Computed values

crystal & space group & method & remark & result & expt. \\
\hline
trigonal VCr2C2H & P-3m1, #164 & r2SCAN & - & largest atom-resolved magnetic moment 1.81 μB; magnetic polarization J 0.00 T; Fermi-level spin polarization magnitude 0.00 %; min(E_non-FM) − EFM -99 meV per magnetic atom & - \\
orthorhombic PdTaO4 & Cmmm, #65 & r2SCAN & - & largest atom-resolved magnetic moment 0.52 μB; magnetic polarization J 0.00 T; min(E_non-FM) − EFM -64 meV per magnetic atom & - \\
trigonal Co5Si & P-3m1, #164 & r2SCAN & - & largest atom-resolved magnetic moment 2.06 μB; magnetic polarization J 1.54 T; Fermi-level spin polarization magnitude 63 %; min(E_non-FM) − EFM 72 meV per magnetic atom & - \\
orthorhombic Gd2Cr3O12 & Fddd, #70 & r2SCAN & the magnetic order is undecided & largest atom-resolved magnetic moment 6.85 μB; magnetic polarization J 0.00 T; min(E_non-FM) − EFM 0.0 meV per magnetic atom & - \\
monoclinic Pb3InRu4O14 & C2, #5 & r2SCAN & - & largest atom-resolved magnetic moment 1.02 μB; magnetic polarization J 0.00 T; Fermi-level spin polarization magnitude 0.00 % & - \\
Ba2FeTaO6 & Fm-3m & r2SCAN+U & - & largest atom-resolved magnetic moment 4.05 μB; magnetic polarization J 0.00 T; min(E_non-FM) − EFM -22 meV per magnetic atom & - \\
tetragonal Y6TiV5O24 & I-4m2, #119 & r2SCAN+U & the magnetic order is undecided & largest atom-resolved magnetic moment 0.18 μB; magnetic polarization J 0.02 T; min(E_non-FM) − EFM 0.0 meV per magnetic atom & - \\
tetragonal LuMnN & P4/nmm, #129 & r2SCAN & - & largest atom-resolved magnetic moment 3.79 μB; magnetic polarization J 0.00 T; Fermi-level spin polarization magnitude 37 %; min(E_non-FM) − EFM -215 meV per magnetic atom & - \\
orthorhombic LaO(O3) & Pcca, #54 & r2SCAN & the magnetic order is undecided & largest atom-resolved magnetic moment 0.31 μB; magnetic polarization J 0.16 T; min(E_non-FM) − EFM 0.0 meV per magnetic atom & - \\
cubic Sc2FeIr & Fm-3m, #225 & r2SCAN & - & largest atom-resolved magnetic moment 2.34 μB; magnetic polarization J 0.00 T; Fermi-level spin polarization magnitude 0.00 %; min(E_non-FM) − EFM -188.6 meV per magnetic atom & - \\
Bh CoPt & - & r2SCAN & - & largest atom-resolved magnetic moment 2.15 μB; magnetic polarization J 1.02 T; Fermi-level spin polarization magnitude 64 %; min(E_non-FM) − EFM 165.6 meV per magnetic atom & CoPt (CuAuI type, P4/mmm): ordered moment 1.6 μB (for Co, atomically ordered); CoPt (tetragonal, P4/mmm): saturation magnetisation 1 T \\
monoclinic Co3CuGe4 & Pm, #6 & r2SCAN & the magnetic order is undecided & largest atom-resolved magnetic moment 0.49 μB; magnetic polarization J 0.00 T; Fermi-level spin polarization magnitude 0.00 %; min(E_non-FM) − EFM -2 meV per magnetic atom & - \\
Y2Zr2N3 & R-3m & r2SCAN & - & largest atom-resolved magnetic moment 0.09 μB; magnetic polarization J 0.00 T; Fermi-level spin polarization magnitude 0.00 %; min(E_non-FM) − EFM -11 meV per magnetic atom & - \\
monoclinic CrHfNb10Te16 & Pm, #6 & r2SCAN & - & largest atom-resolved magnetic moment 3.15 μB; magnetic polarization J 0.00 T; Fermi-level spin polarization magnitude 0.00 %; min(E_non-FM) − EFM -9 meV per magnetic atom & - \\
tetragonal Ba4TcO6 & I4/mmm, #139 & r2SCAN & - & largest atom-resolved magnetic moment 1.51 μB; magnetic polarization J 0.00 T; min(E_non-FM) − EFM -300 meV per magnetic atom & - \\
monoclinic Ca8Gd15AuO32 & C2/m, #12 & r2SCAN & the magnetic order is undecided & largest atom-resolved magnetic moment 6.85 μB; magnetic polarization J 0.09 T; min(E_non-FM) − EFM -4 meV per magnetic atom & - \\
tetragonal ordered Fe3Sn0.5Si0.5 & P4/mmm, #123 & r2SCAN & - & largest atom-resolved magnetic moment 2.77 μB; magnetic polarization J 1.74 T; Fermi-level spin polarization magnitude 44 %; min(E_non-FM) − EFM 43 meV per magnetic atom & - \\
ThMn2Pt3Sb3 & Imm2 & r2SCAN & - & largest atom-resolved magnetic moment 4.29 μB; magnetic polarization J 0.52 T; Fermi-level spin polarization magnitude 82 %; min(E_non-FM) − EFM 43 meV per magnetic atom & - \\
hexagonal VCoP & P-62m, #189 & r2SCAN & - & largest atom-resolved magnetic moment 1.13 μB; magnetic polarization J 0.00 T; Fermi-level spin polarization magnitude 0.00 %; min(E_non-FM) − EFM -13 meV per magnetic atom & - \\
tetragonal Ti2FeHg2 & I4/mmm, #139 & r2SCAN & - & largest atom-resolved magnetic moment 2.20 μB; magnetic polarization J 0.00 T; Fermi-level spin polarization magnitude 0.00 % & - \\
triclinic Zn16ReP7N24 & P1, #1 & r2SCANh & the magnetic order is undecided & largest atom-resolved magnetic moment 0.64 μB; magnetic polarization J 0.05 T & - \\
tetragonal Mg4Ni3O8 & I4/mmm, #139 & HSE06 & - & largest atom-resolved magnetic moment 1.67 μB; magnetic polarization J 0.00 T; min(E_non-FM) − EFM -120 meV per magnetic atom & - \\
trigonal Sr14Ni7O27 & P321, #150 & r2SCAN & the magnetic order is undecided & largest atom-resolved magnetic moment 1.63 μB; magnetic polarization J 0.04 T; min(E_non-FM) − EFM 0.0 meV per magnetic atom & - \\
triclinic MgFe2O3 & P-1, #2 & r2SCAN+U & - & largest atom-resolved magnetic moment 3.41 μB; magnetic polarization J 0.00 T; min(E_non-FM) − EFM -48 meV per magnetic atom & - \\
hexagonal NiWN2 & P6_3/mmc, #194 & r2SCAN & - & largest atom-resolved magnetic moment 1.38 μB; magnetic polarization J 0.00 T; Fermi-level spin polarization magnitude 0.00 %; min(E_non-FM) − EFM -92 meV per magnetic atom & - \\
triclinic BeZr4Ta2Br12 & P-1, #2 & r2SCAN+rVV10 & - & largest atom-resolved magnetic moment 0.26 μB; magnetic polarization J 0.00 T; min(E_non-FM) − EFM -9 meV per magnetic atom & - \\
Sr2CoAlO5 & Ima2 & r2SCAN & - & largest atom-resolved magnetic moment 2.76 μB; magnetic polarization J 0.00 T; min(E_non-FM) − EFM -16 meV per magnetic atom & - \\
orthorhombic MgCoIr & Cmcm, #63 & PBEsol & - & largest atom-resolved magnetic moment 0.80 μB; magnetic polarization J 0.00 T; Fermi-level spin polarization magnitude 0.00 %; min(E_non-FM) − EFM -12 meV per magnetic atom & - \\
rhombohedral Cr5S9 & R-3m, #166 & r2SCAN & the magnetic order is undecided & largest atom-resolved magnetic moment 2.60 μB; magnetic polarization J 0.43 T; Fermi-level spin polarization magnitude 80 %; min(E_non-FM) − EFM -1 meV per magnetic atom & - \\
cubic Pb31BiTe32 & Pm-3m, #221 & r2SCAN+rVV10 & the magnetic order is undecided & largest atom-resolved magnetic moment 0.07 μB; magnetic polarization J 0.00 T; Fermi-level spin polarization magnitude 10 %; min(E_non-FM) − EFM 1 meV per magnetic atom & - \\
FeAsO4 & I-4 & r2SCAN+U & - & largest atom-resolved magnetic moment 3.84 μB; magnetic polarization J 0.00 T; min(E_non-FM) − EFM -10.6 meV per magnetic atom & FeAsO4 (P21/c): ordered moment 4.01 μB (for Fe, 4.2 K, time-of-flight neutron powder diffraction) \\
MnIn23As8Se23Br & Cm & r2SCAN+rVV10 & - & largest atom-resolved magnetic moment 4.29 μB; magnetic polarization J 0.00 T; min(E_non-FM) − EFM -1 meV per magnetic atom & - \\